Simulation summary

Q: What does HSE06 give for PbO2 in I41/amd (+3% biaxial strain in the (100) plane, other dimensions held) (remark: doubtful)?
A: The calculated min. direct gap is 1.045 eV.

Task: estimate the r2SCAN result for Li4CdN2 in C2/m (+2.4% biaxial strain in the (0001) plane).
Answer: calculated min. direct gap 1.843 eV

Q: What does HSE06 give for rock salt magnesium telluride (+1% uniaxial strain along [001], other dimensions held)?
A: The calculated min. direct gap is 2.973 eV, the median optical transition energy is 5.134 eV, the total energy per atom referenced to zero strain is 0.742 meV atom⁻¹ and the uniaxial stress (tension positive) is 0.913 GPa.
Measurements on unstrained MgTe (zincblende, F-43m) find a band gap of 3.4 eV (direct, low temperature).

Q: What does HSE06 give for BaBi2Sc2O7 in R32?
A: The calculated min. direct gap is 5.021 eV.

Q: What does evGW0@r2SCAN give for Cs2GeCl3Br in I4mm (on the lattice of Cs2SnCl3Br)?
A: The calculated min. direct gap is 3.598 eV.

Task: estimate the PBEsol result for SrCaSCl2 in P2/m.
Answer: calculated min. direct gap 3.570 eV

Q: What does revM06 give for Al3BNP3 in Cm (-1% biaxial strain in the (010) plane)?
A: The calculated min. direct gap is 2.558 eV and the median optical transition energy is 7.389 eV.

Task: estimate the HSE06 result for cubic SrTlF₃ in Pm-3m, cubic (on the lattice of TlYbF3).
Answer: calculated min. direct gap 5.695 eV and median optical transition energy 9.981 eV

Task: estimate the evGW@r2SCAN result for cubic VNaBr₆ in F-43m, cubic.
Answer: calculated min. direct gap 2.722 eV and median optical transition energy 5.026 eV

Q: What does HSE06@PBE give for Rb2Pt3S4 in Fmmm (-3% biaxial strain in the (001) plane)?
A: The calculated min. direct gap is 2.454 eV.

Q: What does r2SCAN+rVV10 give for rhombohedral MgGe₃S₂Se₂ in R-3m, rhombohedral?
A: The calculated min. direct gap is 0.580 eV.

Task: estimate the PBEsol result for monoclinic ScYLa₂O₆ in P2₁/c, monoclinic (+1.6% biaxial strain in the (001) plane).
Answer: calculated min. direct gap 4.062 eV

Q: What does HSE06 give for monoclinic PbTl₂Ge₂Te₄ in C2/m, monoclinic?
A: The calculated min. direct gap is 1.078 eV.

Q: What does rVV10 give for rhombohedral carbon diselenide in R-3c, rhombohedral (at 1 GPa)?
A: The calculated min. direct gap is 1.744 eV.

Task: estimate the HSE06 result for triclinic Ga₃ZnAsTe₄ in P1, triclinic.
Answer: calculated min. direct gap 1.515 eV

Q: What does MN12-SX give for orthorhombic Zn₃PbSSe₃ in Pmm2, orthorhombic (+1.5% uniaxial strain along [010])?
A: The calculated min. direct gap is 2.140 eV.

Q: What does PBE0 give for monoclinic C₆H₄BrNO₃ in P2₁/c, monoclinic (at 1 GPa)?
A: The calculated min. direct gap is 3.012 eV.

Q: What does HSEsol give for trigonal Pb₄Hg₂SeTe₅ in P3m1, trigonal?
A: The calculated min. direct gap is 0.846 eV.

Q: What does r2SCAN give for tetragonal tin selenide in I4/m, tetragonal (+1.6% biaxial strain in the (001) plane)?
A: The calculated min. direct gap is 1.597 eV.
As measured, unstrained SnSe (orthorhombic, Pnma) has a smallest direct gap of 1.2 eV (300 K).

Q: What does r2SCAN give for monoclinic CdZnSe₄ in P2₁/c, monoclinic (+6.75% shear strain between [001] and [010])?
A: The calculated min. direct gap is 1.239 eV.

Task: estimate the GW (G0W0 from r2SCAN) result for tetragonal PbSr₃S₄ in P4/mmm, tetragonal.
Answer: calculated min. direct gap 2.283 eV

Q: What does DD-r2SCANH give for C6H8B2O4 in P-1?
A: The calculated min. direct gap is 5.843 eV.

Task: estimate the HSE06 result for InSbSe2 in C2/m.
Answer: calculated min. direct gap 0.893 eV

Q: What does GFN1-xTB (tight binding) give for gamma-silicon nitride in Fd-3m, cubic (-1.6% uniaxial strain along [110])?
A: The calculated min. direct gap is 4.332 eV.
Experiment gives unstrained Si3N4 (c (cubic), Fd-3m) a band gap of 4.8 eV.

Q: What does PBEsol+D3 give for InGaZnO4 in R3m?
A: The calculated min. direct gap is 1.307 eV.
When InGaZnO4 (R-3m) is measured, the band gap is 3.27 eV (powder, optical gap).

Task: estimate the HSE06 result for β-molybdenum disilicide (-1.5% uniaxial strain along [11-20], other dimensions held).
Answer: calculated min. direct gap 1.113 eV, median optical transition energy 4.303 eV, total energy per atom referenced to zero strain 4.612 meV atom⁻¹ and uniaxial stress (tension positive) -7.362 GPa

Task: estimate the HSE06 result for trigonal MgPbSrH₆ in P3m1, trigonal (+3.6% shear strain between [0001] and [1-100]).
Answer: calculated min. direct gap 2.960 eV, median optical transition energy 5.387 eV, total energy per atom referenced to zero strain 1.152 meV atom⁻¹ and shearing stress (τ) 0.840 GPa

Task: estimate the GW (G0W0 from PBE) result for zinc blende silicon carbide.
Answer: calculated min. direct gap 5.622 eV
In experiments on SiC (F-43m), the smallest direct gap is 6.0 eV (cubic, 300 K).

Q: What does PBEsol give for Cu3PSe4 in Pmn21 (-3% biaxial strain in the (001) plane) (remark: doubtful: the gap is so narrow that the bands may be crossed or inverted)?
A: The calculated min. direct gap is 0.129 eV.
Experimentally, unstrained Cu3PSe4 (Pmn21) has a band gap of 1.35 eV (optical band gap).

Q: What does evGW0@r2SCAN give for orthorhombic SnCdAg₂S₄ in Ama2, orthorhombic?
A: The calculated min. direct gap is 0.898 eV.

Q: What does HSE12 give for orthorhombic Al₃In₄Sb₄As₃ in Imm2, orthorhombic (on the lattice of Ga4Al3Sb4As3)?
A: The calculated min. direct gap is 1.550 eV.

Q: What does WC give for tetragonal Zn₃CdO₄ in P-4m2, tetragonal (-1.5% biaxial strain in the (001) plane) (remark: doubtful: the gap is so narrow that the bands may be crossed or inverted)?
A: The calculated min. direct gap is 0.141 eV.
In experiments on Zn3CdO4 (alloy, P63mc), the band gap is 2.46 eV (film, near-band-edge luminescence).